Computed values

Crystal, Symmetry, Functional, Remark, Result, experimental value
BiNa5O5, C2/m, HSE06, -, calculated least direct gap 2.64 eV, -
ScBiO4, I41md, HSE06, -, calculated least direct gap 1.52 eV; calculated band gap with spin-orbit coupling 1.56 eV; density 6.87 g/cm³; energy above competing phases 68 meV/atom, -
MgBaF4, Cmc21, HSE06, -, calculated least direct gap 9.23 eV; density 4.45 g/cm³; energy above competing phases 2 meV/atom, "optical gap 9.5 eV (absorption onset from transmission and excitation spectra), density 4.5 g/cm³"
Ta4SrO11, P6322, HSE06, -, calculated least direct gap 5.21 eV, -
Na2Nd2PtO6, C2, HSE06, 4f levels left out, calculated least direct gap 3.83 eV; calculated band gap with spin-orbit coupling 3.82 eV, -
ZnCu2SiTe4, I-4, HSE06, -, calculated least direct gap 1.55 eV; calculated band gap with spin-orbit coupling 1.20 eV; density 5.63 g/cm³; energy above competing phases -11 meV/atom, "ZnCu2SiTe4 (stannite, I-42m): band gap 1.47 eV (300 K, direct); ZnCu2SiTe4 (tetragonal): density 5.795 g/cm³ (from X-ray cell); ZnCu2SiTe4 (tetragonal, I-42m): band gap 1.47 eV"
CsGaTe2, C2/c, HSE06, -, calculated least direct gap 2.38 eV, -
RbZn4P3, R-3m, HSE06, -, calculated least direct gap 1.33 eV; calculated band gap with spin-orbit coupling 1.12 eV, -
alpha-Ta2SrO6, -, HSE06, -, calculated least direct gap 4.82 eV; density 7.63 g/cm³; energy above competing phases -28 meV/atom, band gap 4.4 eV (orthorhombic)
Sm2GeB2O8, Pbcn, HSE06, 4f levels left out, calculated least direct gap 6.66 eV, -
CrPb3O6, Cmc21, HSE06, -, calculated least direct gap 2.40 eV, -
MgAg2SiSe3S, Pc, HSE06, -, calculated least direct gap 2.59 eV; calculated band gap with spin-orbit coupling 2.41 eV, -
CrAgP2S6, C2/c, HSE06, -, calculated least direct gap 1.88 eV, "CrAgP2S6 (P2/c): optical gap 1.32 eV (300 K, absorption onset from transmission and reflection)"
SrAl2O4, R-3m, HSE06, -, calculated least direct gap 3.78 eV; calculated band gap with spin-orbit coupling 3.78 eV, SrAl2O4 (P21): band gap 6.5 eV
ZrSrSiO5, C2/c, HSE06, -, calculated least direct gap 6.16 eV, -
BaAlO(BO3), P21/c, HSE06, -, calculated least direct gap 6.69 eV, -
Mn3Cd2O8, C2/m, HSE06, -, calculated least direct gap 3.28 eV, -
NaCeSe2, R-3m, r2SCAN, -, calculated least direct gap 0.98 eV; calculated band gap with spin-orbit coupling 0.91 eV, -
BiO(NO3), Pcca, HSE06, -, calculated least direct gap 4.16 eV, -
Sr3Li4Si2N6, C2/m, r2SCAN+rVV10, -, calculated least direct gap 2.54 eV, -
orthorhombic BaCl2, Pnma, HSE06, -, calculated least direct gap 6.35 eV; calculated band gap with spin-orbit coupling 6.29 eV, -
LuGaB2O6, R-3, HSE06, -, calculated least direct gap 7.03 eV; calculated band gap with spin-orbit coupling 6.83 eV; density 6.07 g/cm³; energy above competing phases 7 meV/atom, -
Ga3YSrO7, Cmm2, HSE06, -, calculated least direct gap 4.99 eV, -
Cu2BaGeS4, P3121, HSEsol, -, calculated least direct gap 2.52 eV; calculated band gap with spin-orbit coupling 2.48 eV; density 4.58 g/cm³; energy above competing phases -29 meV/atom, "band gap 2.47 eV (powder), band gap 2.49 eV (UV-vis diffuse reflectance); Cu2BaGeS4 (trigonal): density 4.32 g/cm³ (experimental density)"
CuHg2GaS4, Pmn21, HSE06, -, calculated least direct gap 1.07 eV; calculated band gap with spin-orbit coupling 1.06 eV, -
AlBi2S4Br, Pm, HSE06, -, calculated least direct gap 2.67 eV, -
HgMg2Te3, Cc, HSE06, -, calculated least direct gap 2.02 eV; calculated band gap with spin-orbit coupling 1.74 eV; density 5.10 g/cm³; energy above competing phases 9 meV/atom, -
ordered ZnTe0.5Se0.25S0.25, I-42m, HSE06+D3, -, calculated least direct gap 2.02 eV; density 5.44 g/cm³, -
Ru3NiBa12O28, P1, HSE06, -, calculated least direct gap 0.26 eV, -
BiAlB2O6, C2, HSE06, -, calculated least direct gap 6.03 eV; calculated band gap with spin-orbit coupling 5.18 eV, -
CdRbBr3, Pnma, HSE06, -, calculated least direct gap 4.20 eV, -
HgCuAgGeS4, I-4, HSE06, -, calculated least direct gap 1.31 eV; calculated band gap with spin-orbit coupling 1.31 eV, -